crystal  space group  case  method  result  experiment
monoclinic Sb2RuAlO6  No. 12  at 6 GPa  LDA  density of states within about 0.2 eV of the Fermi level 0.377 states/eV per atom  -
tetragonal BiYNa  No. 139  -  PBE  density of states within about 0.2 eV of the Fermi level 0.450 states/eV per atom  -
rhombohedral MoNbTa2C4  No. 160  on the lattice of Hf2NbMoC4  PBE  density of states within about 0.2 eV of the Fermi level 0.409 states/eV per atom  -
Mg3Sn  Pm-3m  -  PBEsol  density of states within about 0.2 eV of the Fermi level 0.407 states/eV per atom; mean Fermi velocity 9.573 10⁵ m/s  -
IrNiSi4  R-3m  at 2.5 GPa  PBEsol  density of states within about 0.2 eV of the Fermi level 0.216 states/eV per atom  -
post-perovskite calcium iridate  -  +0.8% biaxial strain in the (001) plane  PBEsol  density of states within about 0.2 eV of the Fermi level 0.566 states/eV per atom; spin polarisation near the Fermi level -9.84 %; largest spin moment on one atom 0.231 μB; energy relative to the unstrained cell 1.494 meV/atom; mean in-plane stress, positive in tension 2.886 GPa  -
tetragonal WGeSi  No. 107  +1% biaxial strain in the (001) plane  PBE  density of states within about 0.2 eV of the Fermi level 0.167 states/eV per atom; mean Fermi velocity 4.652 10⁵ m/s; energy relative to the unstrained cell 3.894 meV/atom; mean in-plane stress, positive in tension 4.213 GPa  -
AlB2-type zirconium diboride  -  -  rev-vdW-DF2  density of states within about 0.2 eV of the Fermi level 0.105 states/eV per atom  -
monoclinic tantalum ditelluride  No. 12  +2% uniaxial strain along [100], other dimensions held  LDA  density of states within about 0.2 eV of the Fermi level 0.361 states/eV per atom  -
cubic lead (Pb)  No. 225  -  PBEsol  density of states within about 0.2 eV of the Fermi level 0.493 states/eV per atom; mean Fermi velocity 14.25 10⁵ m/s; Drude plasma energy (mean over directions) 9.467 eV; resistivity times mean free path, ρλ (mean over directions) 8.004 10⁻¹⁶ Ω m²  plasma energy = 7.36 eV (Drude fit by eye to infrared optical constants)
trigonal In3Ni2  No. 164  -2% biaxial strain in the (0001) plane  PBE  density of states within about 0.2 eV of the Fermi level 0.332 states/eV per atom; mean in-plane stress, positive in tension -4.112 GPa  -
rhombohedral VCrCN  No. 160  -  PBE  density of states within about 0.2 eV of the Fermi level 0.630 states/eV per atom; mean Fermi velocity 2.403 10⁵ m/s; spin polarisation near the Fermi level 34.24 %; largest spin moment on one atom 1.951 μB  -